Calculated properties

Zn$_{2}$MoO$_{4}$(TeO$_{3}$) in P2$_{1}$; SCAN; lattice constant a: 5.151 Å; lattice constant b: 8.375 Å; lattice constant c: 7.244 Å; cell angle β: 99.35 degrees
Ba$_{3}$V$_{4}$O$_{13}$ in C2/c; PBE+U (remark: it relaxed far from the starting structure); lattice constant a: 15.917 Å; lattice constant b: 9.056 Å; lattice constant c: 10.394 Å; cell angle β: 109.61 degrees; vs experiment: a = 16.107, b = 8.949, c = 10.171 Å (powder XRD, on the paper's own axes)
wurtzite-stannite copper cadmium germanium sulfide in Pmn2$_{1}$; vdW-DF2; lattice constant a: 8.003 Å; lattice constant b: 6.830 Å; lattice constant c: 6.559 Å; vs experiment: a = 7.702, b = 6.549, c = 6.293 Å (orthorhombic wurtzite-like, diffraction, on the paper's own axes)
NaYbP$_{2}$S$_{6}$ in P$\bar{1}$; r2SCAN+rVV10; lattice constant a: 6.846 Å; lattice constant b: 7.052 Å; lattice constant c: 9.088 Å; cell angle α: 87.44 degrees; cell angle β: 87.72 degrees; cell angle γ: 88.54 degrees
MnP-type nickel monosilicide; optB88-vdW; lattice constant a: 5.184 Å; lattice constant b: 3.379 Å; lattice constant c: 5.635 Å; vs experiment: a = 5.173, b = 3.338, c = 5.605 Å (diffraction, on the paper's own axes)
tolbachite (copper dichloride) in C2/m; GGA-PBE; lattice constant a: 7.927 Å; lattice constant b: 3.301 Å; lattice constant c: 7.944 Å; cell angle β: 126.24 degrees; vs experiment: a = 6.904, b = 3.3, c = 6.824 Å (298 K, powder X-ray diffraction, on the paper's own axes)
spinel manganous ferrite in Fd$\bar{3}$m; r2SCAN+rVV10; lattice constant a: 8.434 Å; vs experiment: a = 8.5 Å (spinel, bulk)
Ba$_{2}$YGaTe$_{5}$ in Cmc2$_{1}$; r2SCAN+rVV10; lattice constant a: 4.467 Å; lattice constant b: 20.160 Å; lattice constant c: 14.149 Å; vs experiment: a = 4.441, b = 20.035, c = 14.053 Å (153 K, diffraction, on the paper's own axes)
ZrPd in Cmcm; GGA-PBE; lattice constant a: 3.372 Å; lattice constant b: 10.420 Å; lattice constant c: 4.383 Å
scheelite-type lead tungsten oxide in I4$_{1}$/a; RPBE; lattice constant a: 5.610 Å; lattice constant c: 12.572 Å; vs experiment: a = 5.44, c = 12.01 Å (tetragonal)
Pt in Fm-3m; GGA-PBEsol; lattice constant a: 3.918 Å; vs experiment: a = 3.92 Å (cubic)
RbSb in P2$_{1}$2$_{1}$2$_{1}$; revPBE+D3; lattice constant a: 7.203 Å; lattice constant b: 7.232 Å; lattice constant c: 12.792 Å; vs experiment: a = 7.315, b = 7.197, c = 12.815 Å (on the paper's own axes)
ZnTe in F-43m; r²SCAN; lattice constant a: 6.116 Å; vs experiment: a = 6.104 Å (cubic, 300 K)
Cd3As2 in I41/acd; GGA-PBE; lattice constant a: 12.871 Å; lattice constant c: 25.953 Å; vs experiment: a = 12.653, c = 25.458 Å (centered tetragonal, single crystal, X-ray diffraction)
Rb$_{3}$Sb$_{2}$Br$_{9}$ in P$\bar{3}$m1; GGA-PBE; lattice constant a: 8.024 Å; lattice constant c: 9.833 Å; vs experiment: a = 7.939, c = 9.718 Å (diffraction)
Bi2MnTe4 in R-3m; rVV10; lattice constant a: 4.393 Å; lattice constant c: 41.462 Å; vs experiment: a = 4.328, c = 40.912 Å (single crystal, single-crystal X-ray diffraction)